[r2SCAN+rVV10] CuInTe2 (space group Pmc21): mass density = 6.04 g/cm^3, E_coh per atom = 3.27 eV per atom; vs expt.: CuInTe2 (I-42d): cohesive energy = 2.78 eV per atom (heat of atomization); CuInTe2 (chalcopyrite, I-42d): density = 6.1 g/cm³
[r2SCAN meta-GGA] (310) SnV3C surface (space group Pm-3m): electron work function = 4.13 eV
[r2SCAN+U+rVV10] SnCo2O5 (space group P2_1/c), nonmagnetic calculation: computed band gap Eg = 2.04 eV
[r2SCAN, harmonic] GaAgS2 (space group Fd-3m): minimum optical phonon frequency at q = 0 (r2SCAN, imaginary given as negative) = -38 cm^-1, highest Γ-point phonon frequency without LO-TO splitting (r2SCAN) = 309 cm^-1, lowest r2SCAN vibrational frequency among modes that double the unit cell (negative for an imaginary mode) = 39 cm^-1, largest-magnitude imaginary frequency in the r2SCAN phonon spectrum (shown as negative, 0 if none) = -38 cm^-1, highest lattice vibrational frequency from the r2SCAN meta-GGA = 309 cm^-1; vs expt.: GaAgS2 (I-42d): highest zone-centre phonon = 368 cm⁻¹ (a transverse E mode)